First-principles data

The (010) facet of MgZnO2 in Cmmm (thickness t = 11.7 Å) was studied in DFT (PBE), where its WF equals 5.1 eV.
The (010) facet of LiZrNbCu in Pmm2 (thickness t = 19.5 Å) was studied in DFT (PBE), where its WF equals 3.9 eV.
A (10-10) film of CrFe2 (about 10 Å thick ({211} on the underlying cubic axes)) was studied in WC, where its WF equals 4.5 eV.
Within PW91, a (100)-oriented film of AgCuIn4 (~10 Å thick, outermost In replaced by Sn) is found to have a WF of 4.3 eV.
Within AM05, the (110) facet of HfTiSi4 in F222 (thickness t = 8.5 Å) is found to have a WF of 3.8 eV.
The (001) facet of MnFeGaAs in P2_1 (thickness t = 14.0 Å) was studied in DFT (LDA), where its WF equals 4.6 eV.
Within WC, a (11-20)-oriented film of ZrB2 (zirconium diboride) (~8 Å thick, outermost Zr replaced by Ti) is found to have a WF of 4.4 eV.
Within DFT (r2SCAN), the (001) facet of PtSn4 in Ccce (thickness t = 12.8 Å) is found to have a WF of 4.4 eV. Experimentally, PtSn4 (orthorhombic PtSn4, Ccce) has a work function of 4.7 eV (film, (010) face, photoemission secondary electron cut-off).
A 2D sheet of PdPtSTe in R3m (2-layer) was studied in rev-vdW-DF2 (remark: doubtful), where its WF equals 5.8 eV.
The (010) facet of VRuO4 in Cmmm (thickness t = 10.0 Å) was studied in DFT (PBE), where its WF equals 6.2 eV.
Within optB86b-vdW, a (100) film of WMoSi4 (about 8 Å thick ({001} on the underlying tetragonal axes), with Al for the outermost Si) is found to have a WF of 3.5 eV.
Within WC, a (100) film of NbSiAs (about 10 Å thick, with Ga for the outermost As) is found to have a WF of 4.2 eV.